Simulation summary

Formula; Symmetry; Case; lab value; Functional; Remark; Result
ordered Ga₀.₅Al₀.₅BN₂; Amm2, orthorhombic; +0.8% equibiaxial strain in (001); -; DD-PBE0; -; calculated direct gap Eg,dir 4.698 eV
1T-titanium diselenide; -; -; density 5.26 g/cm³ (hexagonal), a = 3.54, c = 6.007 Å (hexagonal); r²SCAN+D3(BJ); -; "crystal density 5.229 g/cm³; average nearest-neighbour interatomic distance 2.545 Å; cell length a 3.529 Å; c 6.061 Å; ⟨dNN⟩ (Ti site, 2-fold coordination) 2.545 Å"
CsGaAsH; P3m1; -; -; GW (G0W0@PBE); -; calculated E_gap 1.44 eV
copper chromium diselenide (CuCrSe₂); R3m, rhombohedral; -; -; PBEsol; -; calculated E_gap 0.00 eV
CaGeAs₂O₈; C2/m, monoclinic; -; -; r²SCAN; -; "crystal density 4.358 g/cm³; cell length a 7.885 Å; cell length b 5.367 Å; c 7.038 Å; conventional-cell β 92.28 deg; ⟨dNN⟩ (Ca site, 10-fold coordination) 2.731 Å"
TiPtZnIn; F-43m, cubic; keeping the TiNiZnIn lattice; -; PBEsol; -; minimum optical phonon frequency ω_min at the Γ point (imaginary modes negative) 131.4 cm^-1
Ca₃SSe₂; Immm, orthorhombic; -; -; HSE06; -; calculated E_gap 3.10 eV
CsKSe; P4₂/mmc, tetragonal; -; -; HSE06; -; formation energy -1.15 eV per atom
CaAl₂As₂; R-3m, rhombohedral; -; -; PBEsol; -; bulk modulus K 62 GPa
Ti5MoN6; P-3m1; -; -; HSE06; -; average volume per atom 9.4 Å³ per atom
Mg₃Cu₂In; P4/mmm, tetragonal; +0.75% equibiaxial strain in (001); -; SCAN; -; calculated E_gap 0.00 eV
Ba2Ca2Au4As3P; Cm; at 2 GPa; -; HISS; -; average volume per atom 23.5 Å³ per atom
Sn3As2SeS5; P1; +1% biaxial strain in the (010) plane, other dimensions held; -; PET-OMAD-S (machine-learned potential); -; "strain energy 1.294 meV per atom; mean in-plane normal stress in the tension-positive convention 0.811 GPa"
ordered Zn₁.₅Hg₀.₅WO₄; P1, triclinic; -; -; LDA; -; CBM effective mass 0.52 m_0
BaCaSiS₄; P2₁/m, monoclinic; -; -; GW (G0W0@r²SCAN); -; calculated E_gap 4.47 eV
NaPdPS₄; I4/mcm, tetragonal; -; volume 23.33 Å³/atom (diffraction); r²SCAN; -; average volume per atom 23.8 Å³ per atom
Mn₃N; P-6m2, hexagonal; -; -; PBEsol; without LO-TO splitting; highest Γ-point phonon frequency 604 cm^-1
BaCaPdCd; R3m, rhombohedral; -; -; PBEsol; -; minimum optical phonon frequency ω_min at the Γ point (imaginary modes negative) 63.42 cm^-1
RuPt₂Ag; P4/mmm, tetragonal; -; -; HSE06; -; calculated E_gap 0.00 eV
kesterite Cu₂ZnGeTe₄; -; -; -; PBEsol; without LO-TO splitting; highest Γ-point phonon frequency 212 cm^-1
HfTi₂Te₆; P-31m, trigonal; -2% equibiaxial strain in (0001); -; r²SCAN+D3(BJ); -; strain perpendicular to the (0001) plane 1.689 %
ZnSnCl₆; R-3, rhombohedral; -; -; LDA; -; "elastic constant C13 31.62 GPa; elastic constant C33 85.57 GPa; elastic constant C44 26.62 GPa; Hill-averaged Poisson ratio 0.273; longitudinal wave velocity of the polycrystalline aggregate 4.369 km s⁻¹; polycrystalline shear wave velocity 2.440 km s⁻¹"
ordered Mg₀.₂₅Cd₀.₇₅O; P-43m, cubic; -; -; PBEsol; -; bulk modulus K 109 GPa
BeCd3Te3S; Cm; -; -; vdW-DF3-opt2; -; CBM effective mass 0.10 m_0
Mg2HfO4; C2/m; -2.25% biaxial strain in the (100) plane; -; LDA; -; calculated direct gap Eg,dir 3.890 eV
Sn₂C₃Si₃; R3m, rhombohedral; -; -; PBEsol; -; average volume per atom 16.6 Å³ per atom
Co₂NiAl; P4/mmm, tetragonal; -; -; OFR2; -; "N(E) within ~0.4 eV of EF 0.935 states/eV per atom; spin polarization ratio near the Fermi energy -65.37 %; max. atomic spin moment ms 1.456 μB"
Y2Se3; R-3c; -; -; HSE06; -; average volume per atom 28.8 Å³ per atom
VCu₃; Pm-3m, cubic; -; -; MACE-MPA-0 (machine-learned potential); without LO-TO splitting; highest Γ-point phonon frequency 208 cm^-1
MgWRu₂; P4/mmm, tetragonal; -; -; PBEsol; -; calculated E_gap 0.00 eV
Y₃Al₄Ge₂; P-62m, hexagonal; -; -; r²SCAN; -; "cell length a 7.096 Å; c 4.180 Å; crystal density 4.736 g/cm³; average nearest-neighbour interatomic distance 2.767 Å"
ordered Hf₀.₅Zr₀.₅SnS₄; I-4m2, tetragonal; -; -; PBEsol; -; average volume per atom 23.2 Å³ per atom